Calculated properties

crystal	space group	system	method	remark	result	measured
ordered Zr₀.₅Ti₀.₅Pd	P4/mmm	under biaxial strain of -1.5% in the (001) plane, other dimensions fixed	PBEsol	-	DOS within ~0.2 eV of E_F 0.957 states/eV per atom; average Fermi velocity 3.682 10⁵ m/s; energy relative to the unstrained structure 7.864 meV per atom; average in-plane normal stress (+ tensile, − compressive) -4.946 GPa	-
AuS2Cl	C2221	-0.5% uniaxial strain along [100]	r2SCAN+D3(BJ)	-	onset of the high-absorption region (α ≥ 10/μm) 1.501 eV; R(589 nm) 46.03 %; refractive index at a wavelength of 589 nm 3.549; imaginary part of the refractive index at 589 nm 2.369; refractive index at a wavelength of 193 nm 2.024; imaginary part of the refractive index at 193 nm 1.221	-
anticotunnite Mg₂Si	-	uniaxially strained by -1.6% along [001]	PBEsol	-	volume per atom 19.2 Å^3/atom	unstrained Mg2Si (Fm-3m): volume = 21.34 Å³/atom (diffraction)
IrPb	P6₃/mmc	-	PET-MAD-S 1.6 (machine-learned potential)	-	elastic constant C44 74.90 GPa; Voigt-Reuss-Hill Poisson ratio ν_VRH 0.346; longitudinal acoustic velocity (polycrystalline average) 3.451 km/s; transverse acoustic velocity v_T in polycrystalline form 1.674 km/s; Debye characteristic temperature from elastic data 202.5 K	-
Sr₂MnWO₆	P2₁/c	+2.4% isotropic strain within the (100) plane	PBEsol	not the ground state	highest spin moment of any atom 4.192 Bohr magnetons; energy relative to the unstrained structure 10.03 meV per atom; average in-plane normal stress (+ tensile, − compressive) 5.259 GPa	unstrained Sr2MnWO6 (P21/c): ordered moment = 4.54 μB (for Mn, 2.4 K, neutron powder diffraction)
ZrRuCoAl	F4̄3m	-	MACE-MPA-0 (machine-learned potential)	-	volume per atom 14.8 Å^3/atom	-
CoFe₄Ni₃	C2	-	MEAM (force field)	-	K_0 182 GPa	-
BeCdHgSe₃	P3m1	-1% isotropic strain within the (0001) plane	GLLB-SC	-	electron band mass 0.09 m₀	-
ZrPdAuPb	F4̄3m	-	optB88-vdW	-	minimum optical phonon frequency ω_min at the Γ point (imaginary modes negative) 88.51 cm^-1	-
Re3Pt	Pm-3m	-	PBEsol+SOC	-	DOS within ~0.2 eV of E_F 0.850 states/eV per atom	-
AcCd₂BiO₆	R3	-3.6% isotropic strain within the (0001) plane	mBJ	-	electron band mass 0.45 m₀	-
ferruccite (NaBF₄)	Cmcm	-	TPSS	-	calculated minimum direct band gap 9.222 eV	-
Li₂PbSnS₂Se₂	P2	under biaxial strain of +1.5% in the (001) plane, other dimensions fixed	r2SCAN	-	energy relative to the unstrained structure 1.985 meV per atom; average in-plane normal stress (+ tensile, − compressive) 0.989 GPa	-
Cs₃H₂F	Cmcm	-	HSE06	-	enthalpy of formation -1.02 eV atom⁻¹	-
Ga₂ScAl₃N₄P₂	Cm	+2% isotropic strain within the (001) plane	CAM-B3LYP	-	calculated E_g 3.80 eV	-
Ru₄IrPdGe₂	P4̄m2	-	HSE03	-	calculated E_g 0.00 eV	-
C₁₀H₁₈	P2₁/c	pressure: 1 GPa	SCC-DFTB+LJ (tight binding)	-	electron band mass 1.86 m₀	-
Rh₆PdCu	C2/m	-0.75% isotropic strain within the (001) plane	PET-OMat-S (machine-learned potential)	-	volume per atom 13.8 Å^3/atom	-
LaPd2Zn2	I4/mmm	-	HSE06	-	elastic constant C33 116.3 GPa; elastic constant C44 21.92 GPa; Voigt-Reuss-Hill Poisson ratio ν_VRH 0.411; longitudinal acoustic velocity (polycrystalline average) 3.718 km/s; transverse acoustic velocity v_T in polycrystalline form 1.443 km/s; Debye characteristic temperature from elastic data 180.4 K	-
Ga₂Si₂O₇	C2/m	-	HSE06	-	calculated minimum direct band gap 5.692 eV; reciprocal of the direction-averaged inverse hole effective mass 1.510 m₀	-
WSnO₄	P2₁3	-	r2SCAN	-	volume per atom 16.5 Å^3/atom	WSnO4 (Pnna): volume = 13.65 Å³/atom (diffraction)
Mo₄CuGeC₂	P6̄m2	same cell size and shape as Mo₄AuGeC₂	MACE-MPA-0 (machine-learned potential)	-	elastic constant C44 70.84 GPa; Voigt-Reuss-Hill Poisson ratio ν_VRH 0.310; longitudinal acoustic velocity (polycrystalline average) 5.332 km/s; transverse acoustic velocity v_T in polycrystalline form 2.799 km/s; Debye characteristic temperature from elastic data 393.4 K	-
Cd₄SeSTe₂	Aem2	-	DD-RSH-CAM	-	calculated E_g 1.57 eV	-
TaIr₂Al₃	P4/mmm	-	PBEsol	-	volume per atom 14.4 Å^3/atom	-
MnPdP	P4/nmm	-	PBEsol	-	volume per atom 13.2 Å^3/atom	-
LiScTaCoCu₂Al₃	Pm	-	LDA	-	DOS within ~0.2 eV of E_F 0.725 states/eV per atom	-
C₅BCl₂MnO₅	Fdd2	-	HSE06+D3	-	length of lattice vector a 6.800 Å; lattice parameter b 23.95 Å; c-axis length 12.11 Å; mass per unit volume 1.863 g/cm3; avg. NN distance r_NN 1.324 Å; min. O–1NN distance 1.141 Å	a = 6.776, b = 23.778, c = 12.024 Å (173 K, diffraction, on the paper's own axes)
V₅Ir	Cmmm	-	BEEF-vdW	-	DOS within ~0.2 eV of E_F 0.832 states/eV per atom	-
CrNb9	P4/mmm	-	PBEsol	-	DOS within ~0.2 eV of E_F 1.387 states/eV per atom	-
Li7Cu	Cmmm	-	r2SCAN	-	volume per atom 18.2 Å^3/atom	-
MgTe	F4̄3m	pressure: 3 GPa	SevenNet-0 (machine-learned potential)	-	volume per atom 31.9 Å^3/atom	MgTe (P63mc) at ambient pressure: volume = 33.00 Å³/atom (diffraction)
FeCo₂Ni	I4̄m2	-	LDA	-	total magnetic moment per atom 1.51 μ_B/atom	-